r2SCAN+rVV10 gives Ti3Pd5 (P4/mmm) a theoretical bandgap energy of 0.00 eV.

DFT (PBE) predicts that a sheet of BiCl3 (-1.6% uniaxial strain in its plane, at right angles to a shortest lattice vector) has a CBM depth below vacuum of 4.41 eV.

rVV10 gives Mn2AsBr (P3m1) (at 4 GPa) a magnetic moment of 0.00 Bohr magnetons per atom.

DFT (PBE) predicts that HfWNi2 (Pmmm) has a theoretical bandgap energy of 0.00 eV.

r2SCAN meta-GGA predicts that GaSc3O6 (R3) (-0.5% biaxial strain in the (0001) plane) has an a of 5.236 Å, a unit cell dimension c of 14.13 Å, a crystallographic density Dx of 4.463 g/cm³, a mean nearest-neighbour distance of 2.011 Å, a shortest Ga–neighbor distance in the first coordination shell of 1.958 Å and a d_max from Ga to its first coordination shell of 2.092 Å.

WC predicts that Zr2WMoN4 (Cm) (remark: doubtful: the average over energy may be far from the value at the Fermi level itself, and can even change the other way) has an average DOS within approximately ±0.2 eV of the Fermi level of 0.315 states/eV per atom.

PET-OMat-S+D3(BJ) (machine-learned potential) predicts that Pd3Nb2Se8 (Pbam) has a V/N of 21.6 Å³ per atom.

DFT-LDA gives GeO2 (I41/amd) (remark: without LO-TO splitting) an ω_max(Γ) of 825 cm-1. In experiments on GeO2 (rutile, P42/mnm), the highest zone-centre phonon is 870 cm⁻¹ (single crystal, B2g, Raman).

HSE06 hybrid DFT predicts that La2MnAlO6 (P4/mmm) (at 12 GPa) (remark: doubtful) has a magnetic moment of 0.40 Bohr magnetons per atom.

HSE06@PBE predicts that B-Ta2O5 (at 4 GPa) has a theoretical smallest valence-to-conduction band gap at the same k-point of 5.347 eV. In the lab, Ta2O5 (Amm2) at ambient pressure shows a band gap of 4.0 eV (powder, diffuse reflectance).

DFT (PBE) gives MnAs2FeO6 (R3m) an average DOS within approximately ±0.2 eV of the Fermi level of 0.219 states/eV per atom, a spin polarisation near the Fermi level of -100 % and a maximum atom-resolved spin moment of 3.765 Bohr magnetons.

AM05 predicts that a sheet of SrZrTe6 (+1.5% biaxial strain in its plane) has an average DOS within approximately ±0.2 eV of the Fermi level of 0.421 states/eV per atom.

DFT (PBEsol) gives In2BSbAs2 (Imm2) (-2.25% biaxial strain in the (001) plane, other dimensions held) an avg. in-plane stress (+ = tension) of -3.691 GPa.

bond-order (force field) gives zinc-blende CdTe a V/N of 34.1 Å³ per atom. In the lab, CdTe (F-43m) shows a volume of 34.01 Å³/atom (diffraction).

PET-OMat-S (machine-learned potential) gives ScGaAl2N4 (P4/mmm) a ΔHf of -1.03 eV/atom.

MEAM (force field) gives 27R-SiC (R3m) (+4.5% uniaxial strain along [0001]) an E_strain of 30.75 meV atom⁻¹ and an axial stress under uniaxial loading (tensile positive) of 19.76 GPa.

DFT (PBEsol) predicts that Zr3MoC4 (C2/m) (+4.5% uniaxial strain along [001], other dimensions held) has a mean nearest-neighbour distance of 2.282 Å, a shortest C–neighbor distance in the first coordination shell of 2.244 Å and a d_max from C to its first coordination shell of 2.429 Å.

DFT (PBE) gives Mo2Co2NiSi4 (P3m1) (-1.5% biaxial strain in the (0001) plane) an average DOS within approximately ±0.2 eV of the Fermi level of 0.429 states/eV per atom.

PET-MAD-S 1.6 (machine-learned potential) gives TiSi (Cmmm) (+0.8% uniaxial strain along [001]) a frequency of the lowest Γ-point optical mode (negative values denote imaginary frequencies) of 159.0 cm-1.

MEAM (force field) predicts that CoFe (P-6m2) (remark: without LO-TO splitting) has an ω_max(Γ) of 310 cm-1.

r2SCAN meta-GGA predicts that NaLuO2 (R-3m) has a frequency of the lowest Γ-point optical mode (negative values denote imaginary frequencies) of 137.1 cm-1.

DFT-LDA gives Au (Fm-3m) a V/N of 16.8 Å³ per atom. Experimentally, Au (Fm-3m) has a volume of 16.96 Å³/atom (diffraction).

r2SCAN meta-GGA gives ZrTiN2 (R-3m) an average DOS within approximately ±0.2 eV of the Fermi level of 0.380 states/eV per atom and a Fermi-surface average of vF of 6.979 10⁵ m/s.

GFN1-xTB (tight binding) predicts that In3GaP4 (P3m1) (+1% uniaxial strain along [1-100]) has an E_strain of 0.618 meV atom⁻¹ and an axial stress under uniaxial loading (tensile positive) of 0.776 GPa.

DFT (PBE) gives kieserite-type H2CoSeO5 (-3% biaxial strain in the (001) plane, other dimensions held) a mean nearest-neighbour distance of 1.481 Å, a shortest H–neighbor distance in the first coordination shell of 1.005 Å and a d_max from H to its first coordination shell of 1.005 Å.

r2SCAN meta-GGA gives TaOS (Pmn21) (remark: doubtful: it includes the strain energy of another functional's geometry) a ΔHf of -1.79 eV/atom.

DFT (PBE) gives Mg3Ru2 (P4132) (-1% biaxial strain in the (001) plane) a V/N of 16.6 Å³ per atom. Measurements on unstrained Mg3Ru2 (P4132) find a volume of 16.63 Å³/atom (diffraction).

PET-OMat-S+D3(BJ) (machine-learned potential) gives TiSiC2 (R3m) a frequency of the lowest Γ-point optical mode (negative values denote imaginary frequencies) of 145.9 cm-1.

optB86b-vdW gives CoPd3B2 (Fmm2) (remark: doubtful: it includes the strain energy of another functional's geometry) a ΔHf of -0.03 eV/atom.

PBE+D3(BJ) gives a sheet of Ga2TeSe a theoretical bandgap energy of 1.28 eV.

r2SCAN meta-GGA predicts that hexagonal-diamond Ge (P63/mmc) (+2.4% biaxial strain in the (0001) plane) has a V/N of 23.8 Å³ per atom. When unstrained Ge (Fd-3m) is measured, the volume is 22.64 Å³/atom (298 K, diffraction).

r2SCAN meta-GGA predicts that Ta3CP2 (R32) has a V/N of 14.4 Å³ per atom.